DFT results

MnV3P2 (I4mm, #107) / PET-OMat-S (machine-learned potential) / volume 13 Å³/atom
Ca4AlAs (P4/mmm, #123) / r2SCAN+D3(BJ) / volume 32 Å³/atom
Fe5Ni (P4/mmm, #123), -1.5% uniaxial strain along [001] / r2SCAN meta-GGA (remark: not the ground state) / volume 12 Å³/atom
CaLaRu2Sn2 (P4mm, #99), +4.5% biaxial strain in the (001) plane / HSE12s / volume 26 Å³/atom
MgHg2Be2S5 (Imm2, #44) / r2SCAN+SOC / volume 20 Å³/atom
Ca2MnO3 (P-3m1, #164) / PET-OMat-S (machine-learned potential) / volume 13 Å³/atom
HgPd2Cu3 (P-3m1, #164) / GGA-PBEsol / volume 14 Å³/atom
Rh3Sn (I4/mmm), -3% biaxial strain in the (100) plane / SevenNet-l3i5 (machine-learned potential) / volume 15 Å³/atom
Sr2NiI6 (C2/m, #12) / rVV10 / volume 36 Å³/atom
Ti4CSb2P (P-3m1, #164) / GGA-PBEsol / volume 16 Å³/atom
wurtzite aluminium arsenide (P63mc, #186), at 4 GPa / GGA-PBEsol / volume 22 Å³/atom [experimental value: AlAs (F-43m) at ambient pressure: volume = 22.67 Å³/atom (diffraction)]
La2H2Te2SeS (Pm, #6) / GGA-PBEsol / volume 26 Å³/atom